Calculated properties

## LiF in Fm-3m, (001) surface, 4.0 Å film
DFT (PBE) results
ionisation energy: 7.41 eV
experiment: LiF (Fm-3m): ionisation energy = 12 eV (approximate value, top of F 2p valence band)

## ZrTiS$_3$Se in P3m1, $\mathrm{P_{S}}$ defect (site 3 of 3), on 1 of 12 sublattice sites
PBE+D3(BJ) results
a-axis length: 3.534 Å
lattice constant c: 11.31 Å
avg. dopant–NN distance (3 neighbors): 2.430 Å
ΔV/V (per-atom volumes): -1.092 %

## δ-MoN in P6$_3$mc, $\mathrm{W_{Mo}}$ defect (site 1 of 2), on 1 of 16 sublattice sites
PW91 results
remark: doubtful: it includes the strain energy of another functional's geometry
substitutional energy: 0.41 eV

## Ti$_2$ZrCN$_2$ in I4mm
r2SCAN meta-GGA results
a-axis length: 3.109 Å
lattice constant c: 13.34 Å

## TaN in P-6m2, (11-20) surface, 5.8 Å film
DFT-LDA results
average nearest-neighbor distance: 2.084 Å
slab thickness between the outermost nuclei: 4.150 Å
shortest interatomic distance: 2.028 Å

## W$_2$GeSi$_3$ in Amm2, (0 1 0) facet, film thickness 9.2 Å
DFT (PBE) results
surface energy γ: 2.06 J m-2

## CdZn$_4$Se$_5$ in R3m, (11$\bar{2}$0) facet, film thickness 4.0 Å
DFT (PBE) results
electron affinity (EA): 3.26 eV

## diamond-cubic Ge in Fd-3m, (111) surface, 16.6 Å film, hydrogen-capped
DFT (PBE) results
nucleus-to-nucleus film thickness excluding hydrogen atoms: 13.99 Å
minimum pair distance r$_{min}$ (H atoms omitted): 2.479 Å

## epsilon-Au$_3$In
DFT (PBE) results
remark: doubtful: it includes the strain energy of another functional's geometry
enthalpy of formation: -0.11 eV atom⁻¹

## Cu$_2$ZnGeSe$_4$ in I$\bar{4}$, neutral $\mathrm{Se_{i}}$ defect, 32-atom host supercell, chemical potentials taken from the elemental phases
DFT (PBEsol) results
remark: doubtful: it includes the strain energy of another functional's geometry
energy of formation: 2.53 eV

## α-GeSe, nanosheet, layer number N = 1
rev-vdW-DF2 results
electron affinity (EA): 3.54 eV
experiment: GeSe (Pnma): electron affinity = 4.27 eV (ionisation energy less the band gap)

## Sc$_3$AlN$_4$ in C2/m, (0 1 0) facet, film thickness 6.2 Å
optB88-vdW results
remark: doubtful: the cells may differ in a second way, such as a distortion that only some of them made, so their differences needn't come from the stated change
calculated minimum direct band gap: 1.344 eV

## PbF$_2$ in P4$_1$2$_1$2, (0 0 1) facet, film thickness 12.1 Å
DFT (PBEsol) results
surface energy γ: 0.32 J m-2

## TiZrPTe$_2$, neutral $\mathrm{Vac_{Te}}$ defect (next to 1 Ti and 2 Zr) in a sheet, 20-atom simulation cell
DFT (PBE) results
remark: doubtful
work function φ: 4.76 eV

## Pt$_2$Rh in P$\bar{3}$m1, (0001) facet, film thickness 20.4 Å
WC results
remark: doubtful: it includes the strain energy of another functional's geometry
surface energy γ: 1.86 J m-2

## Ge3Si3N8 in Cc, C substituting for N (site 5 of 8), 1 in 16
DFT-LDA results
total spin magnetic moment of the cell: 1 Bohr magnetons
largest on-site spin moment: 0.389 Bohr magnetons

## WMo$_3$Se$_6$Te$_2$ in P3m1, $\mathrm{Bi_{Te}}$ defect (site 1 of 2), on 1 of 6 sublattice sites
MACE-MPA-0+D3(BJ) (machine-learned potential) results
substitutional energy: 0.86 eV

## CoNiSi$_4$ in C2/m, (1 0 0) facet, film thickness 6.2 Å
DFT (PBEsol) results
surface energy γ: 1.49 J m-2

## Hf3TiC2N2 in P4mm, (110) surface, 4.5 Å film
PET-OMAD-S (machine-learned potential) results
surface energy γ: 1.62 J m-2

## HfSSe in P3m1, nanosheet, 4L
PW91 results
remark: doubtful
ionisation energy: 5.66 eV

## ZrMoN$_2$ in P$\bar{6}$m2, (11$\bar{2}$0) facet, film thickness 8.8 Å
DFT (PBEsol) results
surface energy γ: 2.30 J m-2

## TaW2 in Fmmm
DFT (PBE) results
electronic DOS in a window of about ±0.2 eV centered on the Fermi energy: 0.436 states/eV per atom
average Fermi velocity: 7.849 10⁵ m/s

## YAl$_3$N$_4$ in C2/m
DFT (PBE) results
a-axis length: 9.968 Å
unit-cell parameter b: 3.005 Å
lattice constant c: 5.627 Å

## TiSi, thin film exposing the (001) face, approximately 10 Å thick, with Cu on the outermost Si sites
DFT (PBE) results
calculated band gap: 0.00 eV

## EuGe2-type CaSi$_2$, (11$\bar{2}$0) facet, film thickness 5.8 Å
DFT (PBEsol) results
electronic DOS in a window of about ±0.2 eV centered on the Fermi energy: 0.506 states/eV per atom

## 1T-CrTe$_2$
rev-vdW-DF2 results
magnetic moment per atom: 0.80 μB/atom
experiment: saturation moment per atom = 0.7 μB (magnetisation)

## WMoSe$_4$ in Pmma, nanosheet, layer number N = 1
PET-OMAD-S+D3(BJ) (machine-learned potential) results
cleavage energy: 0.89 J m-2

## AlGa2As3 in P3m1, (11-20) surface, 8.0 Å film
HSE06@PBE results
calculated minimum direct band gap: 2.120 eV

## alpha-Bi$_2$Se$_3$, nanosheet, layer number N = 1
PBE+D3(BJ) results
enthalpy of formation: -0.32 eV atom⁻¹

## Rb3KSe2Br6Cl6 in No. 160
PBE+D3(BJ) results
remark: doubtful
harmonic average of the effective mass of holes over crystal directions: 1.353 mₑ

## Cd3SSeTe in Imm2, (100) surface, 4.4 Å film
DFT (PBE) results
surface energy γ: 0.20 J m-2

## ZrMoS$_4$ in P$\bar{6}$m2, $\mathrm{Cl_{S}}$ defect (next to 3 Zr), on 1 of 16 sublattice sites
vdW-DF-C09 results
remark: doubtful
electronic DOS in a window of about ±0.4 eV centered on the Fermi energy: 0.274 states/eV per atom